First-principles data

Measurements on AlAsO4 (P3121) find a volume of 13.66 Å³/atom (diffraction). Calculations on AlAsO4 (space group I-4) with PBE yield a volume per atom of 16.6 Å^3/atom.
Calculations on Ca₃MnO₆V (space group R3̄c, no. 167) with PBE+U yield a formation energy of -2.90 eV per atom.
Calculations on matlockite-type BrFSr (ε_[110] = -3%, uniaxial) with PBE yield an εs of 9.2.
Calculations on Sc2In3AlN6 (space group Amm2) (-3% uniaxial strain along [010]) with PBEsol yield an a-axis length of 4.567 Å, a length of lattice vector b of 4.416 Å, a cell length c of 13.58 Å, a density of 6.615 g/cc, an average nearest-neighbor distance ⟨dNN⟩ of 2.163 Å and a smallest first-neighbour distance of indium of 2.208 Å.
Calculations on GeOP₂Si (space group P2₁, no. 4) with PBEsol yield a volume per atom of 18.5 Å^3/atom.
With WC, we obtain for Al₁₂W (space group Im3̄, no. 204) a density of states N(E) averaged over approximately EF ± 0.4 eV of 0.316 states/eV per atom.
With RPBE, we obtain for geversite (platinum diantimonide) a density of states N(E) averaged over approximately EF ± 0.4 eV of 0.170 states/eV per atom.
With PBEsol, we obtain for AlGaInN₃ (space group P3m1, no. 156) a volume per atom of 12.4 Å^3/atom.
With GFN1-xTB (tight binding), we obtain for ordered Sn₀.₂₅Si₀.₂₅Ge₀.₅ (space group P3m1, no. 156) (+0.75% biaxial strain parallel to (0001)) a volume per atom of 25.7 Å^3/atom.
With LDA, we obtain for Ga₃Te₄ (space group Fd3̄m, no. 227) a density of states N(E) averaged over approximately EF ± 0.4 eV of 0.304 states/eV per atom.
Calculations on CuNi (space group P6̄m2, no. 187) (same cell size and shape as NiPt) with revPBE (remark: doubtful) yield a density of states N(E) averaged over approximately EF ± 0.2 eV of 1.101 states/eV per atom and a spin polarisation near the Fermi level of -47.66 %.
Calculations on ordered Ge₀.₆Si₀.₄ (space group R3̄m, no. 166) (+1.2% biaxial strain parallel to (0001)) with PBEsol yield an average electron effective mass of 0.28 mₑ.